Calculated properties

1. Cu2CdTiS4(100) slab (space group I-42m), 10.9 Å film: DFT (PBEsol) ionisation energy 6.30 eV
2. Cs5RbCl6 (space group P-3m1), neutral Cl vacancy (site 1 of 3), 36-atom cell, from the pure elements: PBE+D3 (remark: doubtful: it includes the strain energy of another functional's geometry) E_f 5.77 eV
3. CsCl-type FeAl(110) slab, 8.3 Å film: CHGNet 0.3.0 (machine-learned potential) E_surf 1.24 J/m2
4. fcc Ni(001) slab, 6.9 Å film: DFT (PBE) electronic density of states near the Fermi level (within about 0.2 eV) 1.781 states/eV per atom, spin polarization P close to the Fermi level -81.84 %, maximum site-projected spin moment 0.708 μB
5. MoReS2Se2 (space group Cm), sheet, 2 layers: PBE+rVV10L (remark: doubtful) work function 4.11 eV
6. Pt3Te3SeS2 (space group R3): DFT (PBEsol) theoretical density 9.845 g cm⁻³, average nearest-neighbour interatomic distance 2.541 Å, cell parameter a 6.675 Å, unit cell dimension c 14.57 Å, mean Se–neighbor distance (3 nearest neighbors) 2.576 Å, mean Te–neighbor distance (3 nearest neighbors) 2.631 Å
7. Si2CGe (space group P3m1), B replacing C (B(C)) (site 2 of 2), 12.5% B: DFT-LDA electronic density of states near the Fermi level (within about 0.4 eV) 0.120 states/eV per atom
8. GaAl5N6 (space group Cm), neutral Ga-on-Al antisite (site 1 of 5), 36-atom cell, from the pure elements: DFT-LDA E_f 1.90 eV
9. isoferroplatinum (Pt3Fe): vdW-DF-cx (remark: not the ground state) magnetization M 1.02 μ_B/atom [experimental value: Pt3Fe (disordered, Fm-3m): saturation moment per atom 1 μB (disordered by plastic deformation, 24.9 at.% Fe)]
10. La4InSnGe4 (space group P4/m): DFT (PBE) electronic density of states near the Fermi level (within about 0.4 eV) 0.484 states/eV per atom
11. ZrTa4C5 (space group R-3m): r2SCAN meta-GGA electronic density of states near the Fermi level (within about 0.4 eV) 0.257 states/eV per atom
12. InGa4Sb5 (space group Cm), Zn substituting for Ga (site 3 of 4), 1 in 12: DFT (PBEsol) (remark: doubtful) substitutional energy 0.28 eV
13. Hf2Se3Te (space group Cm): vdW-DF-C09 (remark: doubtful) electronic density of states near the Fermi level (within about 0.2 eV) 0.100 states/eV per atom
14. Sn2PbS3 (space group P-3m1): DFT (PBE) cell parameter a 4.167 Å, unit cell dimension c 10.21 Å, theoretical density 5.850 g cm⁻³, average nearest-neighbour interatomic distance 2.935 Å, minimum interatomic distance 2.923 Å
15. MoGe2 (space group Pnma): DFT (PBEsol) cell parameter a 6.323 Å, cell length b 3.435 Å, unit cell dimension c 8.550 Å, theoretical density 8.630 g cm⁻³, average nearest-neighbour interatomic distance 2.577 Å, minimum interatomic distance 2.533 Å [experimental value: a = 6.343, b = 3.451, c = 8.582 Å (diffraction, on the paper's own axes); MoGe2 (β, MoSi2 type, I4/mmm): density 8.91 g/cm³ (X-ray)]
16. face-centered cubic Au(311) slab, 11.1 Å film: DFT (PBEsol) average nearest-neighbour interatomic distance 2.808 Å, slab thickness between the outermost nuclei 9.531 Å, minimum interatomic distance 2.773 Å
17. SrMgScCd(110) slab (space group P4mm), 10.4 Å film: DFT-LDA calculated bandgap energy 0.00 eV
18. Sn3Si2Ge5 (space group R3m): GFN1-xTB (tight binding) VRH shear modulus G 22.98 GPa, Hill-averaged Young's modulus 61.82 GPa, C11 97.15 GPa, C12 50.78 GPa, C13 47.81 GPa, C33 111.9 GPa
19. KAg2AsO4(100) slab (space group I-42m), 11.8 Å film: revPBE+D3(BJ) calculated bandgap energy 0.74 eV
20. K2WO4 (space group C2/m), neutral K vacancy (site 2 of 2), 28-atom cell, from the pure elements: r2SCAN meta-GGA E_f 5.72 eV
21. WMoS2Te2 (space group Cm), atomically thin sheet, 1 layer: GLLB-SC calculated E_g^dir 1.862 eV
22. Ta2NbN3 (space group P-62m), (10-10) surface, 13.3 Å film: DFT (PBE) electronic density of states near the Fermi level (within about 0.2 eV) 0.383 states/eV per atom
23. HfZrCO(11-20) slab (space group R3m), 6.5 Å film: DFT (PBEsol) average nearest-neighbour interatomic distance 2.162 Å, slab thickness between the outermost nuclei 4.860 Å, minimum interatomic distance 2.110 Å
24. TiRuO4(010) slab (space group Cmmm), 13.2 Å film: DFT (PBEsol) average nearest-neighbour interatomic distance 1.907 Å, slab thickness between the outermost nuclei 12.45 Å, minimum interatomic distance 1.794 Å
25. ScInSi2O7 (space group C2), neutral In interstitial, 33-atom cell, from the pure elements: DFT (PBE) (remark: doubtful: it includes the strain energy of another functional's geometry) E_f 4.83 eV
26. Bi4SeS3I4 (space group Pm): DFT (PBEsol) formation enthalpy -0.54 eV/atom
27. TlAlPAs(010) slab (space group Pm), 6.2 Å film: DFT-LDA (remark: doubtful: it includes the strain energy of another functional's geometry) E_surf 0.68 J/m2
28. Fe2O3 (space group R-3c): DFT (PBEsol) cell parameter a 4.712 Å, unit cell dimension c 13.21 Å, theoretical density 6.265 g cm⁻³, average nearest-neighbour interatomic distance 1.871 Å, mean Fe–neighbor distance (6 nearest neighbors) 1.908 Å [experimental value: Fe2O3 (hematite, R-3c): density 5.26 g/cm³ (specific gravity)]
29. NiS (space group Fm-3m), (110) surface, 9.9 Å film: DFT (PBEsol) work function 5.02 eV
30. Ta2MoCo(110) slab (space group Fm-3m), 8.9 Å film: rev-vdW-DF2 magnetization M 0.11 μ_B/atom
31. Al3GaAs4 (space group P-43m): DFT (PBEsol) V/N 23.2 Å³/atom
32. Zn6SeTe5 (space group C2): PW91 calculated E_g^dir 1.236 eV